DFT results

With PET-OMat-S (machine-learned potential), we obtain for AlMoW [#107] a volume of 15.7 Å³ per atom.

Calculations on fcc Ti with GFN1-xTB (tight binding) yield a volume of 18.3 Å³ per atom. Experiment gives Ti (P63/mmc) a volume of 17.66 Å³/atom (diffraction).

Calculations on AsNb2P [#187] with DFT-PBEsol yield a volume of 16.3 Å³ per atom.

Calculations on Bi2Pt8Te [#123] (at 3 GPa) with DFT-PBEsol yield a volume of 17.8 Å³ per atom.

Calculations on InMn6Sb [#187] (spins alternating (0001) planes) with DFT-PBE yield a volume of 14.0 Å³ per atom.

With DFT (r2SCAN), we obtain for Bi2O6PbRu [#25] (at 8 GPa) a volume of 14.5 Å³ per atom.

Calculations on CaMnPb2 [I4/mmm] with PET-OMat-S (machine-learned potential) (remark: not the ground state) yield a volume of 27.3 Å³ per atom.

With PET-OMAD-S (machine-learned potential), we obtain for MgS2 [R-3m] a volume of 20.2 Å³ per atom.

With SevenNet-l3i5+D3(BJ) (machine-learned potential), we obtain for KLaSn2O6 [P4/mmm] (+1.5% uniaxial strain along [001]) a volume of 13.7 Å³ per atom.

Calculations on ε-InSe [P-6m2] (-2.4% biaxial strain in the (0001) plane) with DFT (LDA) yield a volume of 27.4 Å³ per atom.

With r²SCAN+rVV10, we obtain for Ge4SSe2Te [Pm] a volume of 24.3 Å³ per atom.

With DFT (r2SCAN), we obtain for HfZrSi3 [Cc] (-1.2% biaxial strain in the (001) plane) a volume of 16.1 Å³ per atom.